Computed values

| Crystal | Space group | Case | Functional | Remark | Result | experiment |
|---|---|---|---|---|---|---|
| C₃H₅As₃O₈ | No. 36 | - | SevenNet-l3i5+D3(BJ) (machine-learned potential) | - | V/N 11 Å³ per atom | - |
| willemite-type zinc germanate | - | - | r2SCAN+D3(BJ) | - | V/N 13 Å³ per atom | volume 13.41 Å³/atom (diffraction) |
| chalcopyrite magnesium silicon arsenide | - | - | PET-MAD-S 1.6 (machine-learned potential) | - | formation enthalpy -0.4 eV atom⁻¹ | - |
| MgAg₂SnTe₄ | No. 5 | - | DFT-HSE06 | - | V/N 34 Å³ per atom | - |
| InGa₂Al₃N₆ | No. 156 | (0001)-plane biaxial strain: -2.25% | DFT (LDA) | - | calculated VBM–CBM gap 1.1 eV | - |
| NaSnAs | R-3m | - | r2SCAN+rVV10 | - | formation enthalpy -0.3 eV atom⁻¹ | - |
| NiAgF4 | Cmmm | - | DFT-PBEsol | - | ρ 5.266 g/cm³; mean nearest-neighbour distance 1.953 Å; lattice parameter along the a axis 7.104 Å; cell length b 7.116 Å; c lattice constant 3.026 Å; average distance from the Ni site to its 6 nearest neighbors 1.920 Å | - |
| Ti6ZnGa | Pm-3 | +4.5% biaxial strain in the (001) plane | DFT-r2SCAN | - | electronic density of states near the Fermi level (within about 0.2 eV) 1.019 states/eV per atom; E(ε) − E(0) 46.62 meV/atom; direction-averaged in-plane stress σ_ip (positive for tension) 9.783 GPa | - |
| NpOs₂Si₂ | No. 139 | - | MVS | - | net spin moment 0.6 μB per atom | - |
| MgCdSe₂ | No. 38 | +1% (100) biaxial strain, out-of-plane dimension fixed | WC | - | calculated VBM–CBM gap 1.2 eV | - |
| Ti₄Se₃Te₅ | No. 8 | lattice fixed to that of Mo₄Se₃Te₅ | r2SCAN+rVV10 | - | electronic density of states near the Fermi level (within about 0.4 eV) 0.546 states/eV per atom | - |
| CsScH₂P₂O₈ | No. 14 | +3% uniaxial deformation along [100] | DFT-PBEsol | - | E(ε) − E(0) 3.002 meV/atom; uniaxial stress (tension positive) 2.573 GPa | - |
| CuZnGaSe₃ | No. 8 | Cm chemical order, 57% hetero-pairs | DFT-r2SCAN | - | ρ 5.413 g/cm³; mean nearest-neighbour distance 2.390 Å; lattice parameter along the a axis 6.893 Å; cell length b 11.96 Å; c lattice constant 6.875 Å; lattice parameter β (conventional cell) 109.4 ° | - |
| Pd₉Ni₂Te | No. 123 | - | MACE-MPA-0 (machine-learned potential) | - | V/N 15 Å³ per atom | - |
| CdZrN₂ | No. 141 | - | DFT (LDA) | - | bulk modulus K 198 GPa | - |
| L10-ordered PtFe | - | - | DFT-r2SCAN | not the ground state | V/N 14 Å³ per atom | volume 13.70 Å³/atom (diffraction) |
| C5H8F4N2O | C2/c | at 1 GPa | PET-OMat-S+D3(BJ) (machine-learned potential) | - | lowest optical phonon frequency at Γ (imaginary shown as negative) 41.90 1/cm | - |
| MgCd₅S₃Te₃ | No. 156 | - | MACE-MPA-0 (machine-learned potential) | - | V/N 31 Å³ per atom | - |
| Ir₂CoPdSi₂ | No. 156 | (0001)-plane biaxial strain: -1% | DFT-HSE06 | doubtful | E(ε) − E(0) 3.496 meV/atom; direction-averaged in-plane stress σ_ip (positive for tension) -4.091 GPa | - |
| InGa₄P₂As₃ | No. 44 | - | OFR2 | - | conduction-band effective mass 0.06 m_0 | - |
| CoPdNi₃ | No. 44 | +2.4% uniaxial deformation along [001] | MACE-MPA-0 (machine-learned potential) | - | E(ε) − E(0) 3.834 meV/atom; uniaxial stress (tension positive) 4.038 GPa | - |
| B₆NP₅ | No. 25 | - | DFT-HSE06 | - | lattice parameter along the a axis 3.104 Å; cell length b 9.321 Å; c lattice constant 4.368 Å; ρ 3.072 g/cm³; mean nearest-neighbour distance 1.827 Å; shortest B–neighbor distance in the first coordination shell 1.600 Å | - |
| Ti₂MnRh₂AuGa₂ | No. 115 | lattice fixed to that of Ti₂MnRh₂CuGa₂ | PET-OMat-S (machine-learned potential) | - | bulk modulus K 225 GPa | - |
| Mo₂WVSe₅Te₃ | No. 6 | at p = 3 GPa | PBEsol+DMFT | - | maximum PM-phase persistent d-shell moment 0.358 Bohr magnetons; max. instantaneous d moment 1.872 Bohr magnetons; quasiparticle mass enhancement 1.182 | - |
| Hf₂Fe₇ | No. 12 | [100]–[010] shear strain: +2.25% | DFT-PBEsol | - | calculated VBM–CBM gap 0.0 eV | - |
| Mg₄Sn₄TeSSe₆ | No. 8 | - | MACE-MPA-0 (machine-learned potential) | - | arithmetic mean of the Voigt and Reuss shear moduli 13.09 GPa; Young's modulus (Voigt–Reuss–Hill average) 34.89 GPa; Voigt-Reuss-Hill Poisson ratio ν_VRH 0.333; longitudinal wave velocity of the polycrystalline aggregate 3.472 km/s; polycrystalline transverse sound velocity 1.739 km/s; Debye temperature from elastic constants 189.2 K | - |
| Ca₄Ga₃Ge | No. 25 | lattice fixed to that of Sr₄Ga₃Ge | vdW-DF2 | - | electronic density of states near the Fermi level (within about 0.2 eV) 0.657 states/eV per atom | - |
| RuCo₄Ga₃ | No. 123 | - | SOGGA11 | - | electronic density of states near the Fermi level (within about 0.2 eV) 0.945 states/eV per atom; spin polarization near E_F 0.65 %; highest spin moment of any atom 0.461 Bohr magnetons | - |
| SrP₃ | No. 12 | at p = 1 GPa | DFT-PBEsol | - | V/N 21 Å³ per atom | - |
| dry ice (carbon dioxide) | - | -1.5% uniaxial deformation along [110] | HSE06+D3 | - | V/N 15 Å³ per atom | unstrained CO2 (Pa-3): volume 14.82 Å³/atom (150 K, diffraction) |
| PtPdSi2 | P21/m | -3% biaxial strain in the (100) plane | DFT-r2SCAN | - | electronic density of states near the Fermi level (within about 0.2 eV) 0.239 states/eV per atom; E(ε) − E(0) 25.54 meV/atom; direction-averaged in-plane stress σ_ip (positive for tension) -8.884 GPa | - |
| Sc2HfZr3Zn6 | I4mm | +1% biaxial strain in the (001) plane | DFT-r2SCAN | - | lattice parameter along the a axis 4.714 Å; c lattice constant 19.80 Å; ρ 7.052 g/cm³; mean nearest-neighbour distance 2.862 Å; shortest Zr–neighbor distance in the first coordination shell 2.862 Å; d_max from Zr to its first coordination shell 2.908 Å | - |